K2PbO3 (P63/mcm): calculated and measured properties

Volume: calculated: r2SCAN 16.19 Å³/atom | experiment: 15.87 Å³/atom (diffraction)